[HSE06@PBE] zinc-blende GaN: theoretical band gap = 2.75 eV [measured: band gap = 3.23 eV (β, 300 K, direct)]
[DFT-PBE] (001)-oriented HfTi₂N₃ surface in Immm, d_slab = 4.6 Å: theoretical band gap = 0.00 eV
[DFT-PBEsol] rhombohedral In₂O₃: theoretical band gap = 1.17 eV [measured: optical gap = 3.7 eV (corundum (α))]
[PBE+D3(BJ)] 1T-TiSe₂ in P-3m1, nanosheet, 4-layer: theoretical band gap = 0.00 eV [measured: TiSe2 (normal phase, 3 trilayers, P-3m1): band gap = 0.04 eV (few layers, film, 3 layers, 300 K, ARPES lineshape fitting)]
[rev-vdW-DF2] (001)-oriented Ge₄Si surface in C2/m, slab thickness 8.5 Å, H-passivated: theoretical band gap = 1.33 eV [measured: bulk Ge0.8Si0.2 (alloy, Fd-3m): band gap = 0.86 eV (single crystal)]
[DFT-PBE] (111)-oriented Ni surface in Fm-3m, d_slab = 10.0 Å: theoretical band gap = 0.00 eV [measured: bulk Ni (Fm-3m): band gap = 0 eV (a metal, no gap)]
[PBE+D3] PbMgO2 in P4/nmm, (100) surface, 8.0 Å film: theoretical band gap = 0.31 eV
[DFT-PBE] (11-20)-oriented FePd surface in R-3m, d_slab = 9.5 Å: theoretical band gap = 0.00 eV